First-principles data

crystal  space group  system  method  remark  result  observed
CaF2  Pnma  In substituting for Ca, 1 in 8  HSE06@PBE  doubtful  theoretical largest energy gap near the Fermi level 4.482 eV  undoped CaF2 (Fm-3m): band gap 12.0 eV (298 K)
rhombohedral FeBiO3  -  Mn-on-Fe substitution, 1 in 6  revPBE  doubtful: it includes the strain energy of another functional's geometry  ΔE_sub -0.8 eV  -
Ge4S2SeTe  Pm, no. 6  sheet, 1 layer  HSE06@PBE  -  theoretical band gap Eg 1.5 eV  -
AlSb  Cmcm, no. 63  (100) facet, 5.5 Å film  PBE+D4+SOC  -  WF 4.7 eV  AlSb (zincblende, F-43m): work function 4.86 eV
ordered Ga0.5Al0.5P  P3m1, no. 156  (11-20) facet, 11.5 Å film  DFT-LDA  doubtful: it includes the strain energy of another functional's geometry  E_surf 1.0 J/m2  -
chalcopyrite AgAlS2  I-42d  -  HSE06 hybrid DFT  -  theoretical band gap Eg 3.1 eV  band gap 3.13 eV (single crystal, room-temperature gap)
MoSeTe  P63mc  sheet, 4 layers  PBE+D3(BJ)  doubtful  WF 3.4 eV  -
SnZrS2Se2  Pm, no. 6  sheet, 1 layer  PBE+D3(BJ)  -  formation enthalpy -0.8 eV/atom  -